Computed values

Q: What does LDA give for Rb2ReBr6 (Fm-3m, cubic) (remark: not the ground state)?
A: The largest spin moment on one atom is 2.047 μB.

Task: estimate the optPBE-vdW result for neutral antisite Nb on the Al sublattice (Nb_{Al}) in Hf2NbAl (P4/mmm, tetragonal) (32-atom simulation cell, with respect to the elemental phases) (remark: doubtful: it includes the strain energy of another functional's geometry).
Answer: defect formation energy 1.55 eV

Q: What does r2SCAN-L give for PtSn2 (P21/c, monoclinic) (remark: doubtful: it includes the strain energy of another functional's geometry)?
A: The energy of formation is -0.39 eV per atom.

Experimentally, VO2 (P21/c) has a volume of 9.84 Å³/atom (diffraction).
Q: What does SevenNet-0 (machine-learned potential) give for vanadium dioxide (VO2) (Cmcm, orthorhombic)?
A: The volume is 12.7 Å³ per atom.